Calculated properties

| Compound | Space group | System | Method | Average volume per atom [A^3/atom] | expt. |
|---|---|---|---|---|---|
| O3-NaTiO2 | - | - | SevenNet-l3i5 (machine-learned potential) | 10.9 | - |
| BaAlGeH | P3m1 | -1.6% uniaxial strain along [0001] | PBE | 21.4 | unstrained BaAlGeH (P3m1): volume 21.32 Å³/atom (300 K, diffraction) |
| NiAs-type PtSn | - | biaxial ε_∥ = -2.4%, (0001) plane | PBEsol | 19.4 | unstrained PtSn (P63/mmc): volume 19.78 Å³/atom (diffraction) |
| indium(III) nitride | - | - | AM05 | 15.6 | volume 15.39 Å³/atom (diffraction) |
| c-boron phosphide | - | under uniaxial strain of -1% in the [110] direction | GFN1-xTB (tight binding) | 11.9 | unstrained BP (F-43m): volume 11.68 Å³/atom (diffraction) |
| C15 TaV2 | Fd-3m | biaxial ε_∥ = +3%, (001) plane | r2SCAN | 15.2 | unstrained TaV2 (Fd-3m): volume 15.29 Å³/atom (diffraction) |
| brucite MgH2O2 | P-3m1 | under uniaxial strain of +0.5% in the [11-20] direction | PBE+D3(BJ) | 7.9 | unstrained MgH2O2 (P-3m1): volume 8.20 Å³/atom (diffraction) |
| PtGe | P63/mmc | - | PET-MAD-S 1.6 (machine-learned potential) | 17.2 | PtGe (Pnma): volume 16.14 Å³/atom (diffraction) |
| calcite-type ScBO3 | R-3c | at 1.5 GPa | r2SCAN | 10.0 | ScBO3 (R-3c) at ambient pressure: volume 9.93 Å³/atom (diffraction) |
| beta-cristobalite silicon dioxide | I-42d | - | optB88-vdW | 14.3 | SiO2 (P3221): volume 12.54 Å³/atom (diffraction) |
| TiPtSi | Pnma | - | LDA | 14.3 | - |
| body-centered cubic vanadium | - | biaxial ε_∥ = +0.5%, (001) plane | PBEsol | 13.0 | unstrained V (Im-3m): volume 13.86 Å³/atom (diffraction) |